Calculated properties

* Pd5AuIn2 [I4/mmm], neutral In-on-Pd antisite (next to 4 In and 8 Pd), 32-atom cell: vdW-DF2 (remark: doubtful) average DOS within approximately ±0.4 eV of the Fermi level 0.263 states/eV per atom
* Ca2Cl2S [R-3m], point defect O_S, 1 in 7: rev-vdW-DF2 substitution energy E_sub -0.7 eV
* B2C2HfSr (11-20) surface [P-3m1], 4.4 Å film: r2SCAN surface energy σ 1.1 J/m^2
* BBaIr2P [I4mm], point defect C_B, 1 in 5: vdW-DF-C09 average DOS within approximately ±0.4 eV of the Fermi level 0.282 states/eV per atom
* Tl4C2SeS5 [C2]: PBEsol harmonic average of the effective mass of holes over crystal directions 1.189 m_0, mixing energy relative to Tl2CS3 and Tl2CSe3 in the C2/c structure -1.559 meV/atom
* K3O9Ta2Zr [P-3m1], point defect Vac_Ta (q = 0), 30-atom cell, from the pure elements: HSE06 (remark: doubtful: it includes the strain energy of another functional's geometry) formation energy E_f 20.3 eV
* GaPd2Y2 [P4/mbm]: PBEsol (remark: doubtful) average DOS within approximately ±0.2 eV of the Fermi level 0.525 states/eV per atom
* Au3Rh2Y3 (10-10) surface [P-62m], 6.2 Å film: HSE06 WF 3.5 eV
* AuBrCa2O2 [R-3m]: PBEsol lowest zone-center optical phonon frequency (negative if imaginary) 70.51 1/cm
* Ga2In4Se5Te [P3m1], point defect Ge_Ga (next to 1 In and 3 Se), 1 in 6: HSE06+D3(BJ) calculated largest eigenvalue gap in the neighborhood of the Fermi level 0.375 eV, calculated occupied-unoccupied gap 0.000 eV, total spin moment ms of the cell 1 μ_B, largest single-site spin moment (m_max) 0.154 μ_B
* Co4Fe4Ni4Pd3Pt [C2/m]: EAM (force field) polycrystalline transverse sound velocity 2.281 km/s, θD^el 332.2 K
* GeLaPRu2 (100) surface [I4mm], 8.3 Å film: r2SCAN mean nearest-neighbour distance 2.464 Å, z_max − z_min of the slab's atomic positions 6.689 Å, minimum interatomic distance 2.254 Å
* Hf3Se6Te2V [Pm], 2D sheet, 2 layers: HSE06+D3(BJ) WF 6.0 eV
* BaHgSe2 [Pmc21], point defect S_Se (site 4 of 4), 1 in 16: HSE06 calculated largest eigenvalue gap in the neighborhood of the Fermi level 1.596 eV, calculated occupied-unoccupied gap 1.596 eV; vs observed: undoped BaHgSe2 (Pmc21): band gap = 1.56 eV (optical diffuse reflectance spectroscopy)
* NbRu3TaTi [P4mm], point defect Sc_Ta, 1 in 4: r2SCAN+rVV10 average DOS within approximately ±0.4 eV of the Fermi level 0.701 states/eV per atom
* CoPt5 (10-10) surface [P-62m], 8.2 Å film: PET-OMat-S (machine-learned potential) surface energy σ 2.0 J/m^2